Q: What does DFT-PBEsol give for monoclinic Li2ThSnSe4 [P2/m] (-3% (001) biaxial strain)?
A: The computed E_gap is 0.41 eV.

Task: estimate the vdW-DF3-opt2 result for hexagonal-diamond Ge (uniaxial [1-100] strain of +2%).
Answer: average volume per atom 23.5 Å^3/atom
Experiment gives unstrained Ge (Fd-3m) a volume of 22.64 Å³/atom (298 K, diffraction).

Task: estimate the DFT-r2SCAN result for monoclinic MnNb2O6 [C2/m] (remark: doubtful).
Answer: softest optical mode frequency at q = 0 (negative if unstable) -28.57 cm⁻¹

Task: estimate the PET-OMat-S (machine-learned potential) result for Ag2In2Se3S [Pm].
Answer: softest optical mode frequency at q = 0 (negative if unstable) 20.95 cm⁻¹

Task: estimate the PBEsol+DMFT result for PdNi2Al [P4/mmm] (at 2.5 GPa).
Answer: maximum long-time d-shell magnetic moment in the paramagnetic phase 0.221 Bohr magnetons, largest instantaneous d-shell magnetic moment 1.006 Bohr magnetons and m*/m_band 1.827

Q: What does DFT (LDA) give for rhombohedral Sb2InGaS6 [R3]?
A: The ΔE_f is -0.46 eV per atom.

Q: What does DFT-r2SCAN give for tetragonal FePdPt2 [P4/mmm] (uniaxial [110] strain of -1.5%)?
A: The a is 3.859 Å, the c lattice constant is 3.899 Å, the volumetric mass density is 15.80 g/cc, the average nearest-neighbor distance is 2.707 Å, the min. Fe–1NN distance is 2.707 Å and the longest Fe bond length in the first coordination shell is 2.751 Å.

Q: What does DFT-HSE06 give for rhombohedral LiYSe2 [R3m]?
A: The computed E_gap is 2.49 eV.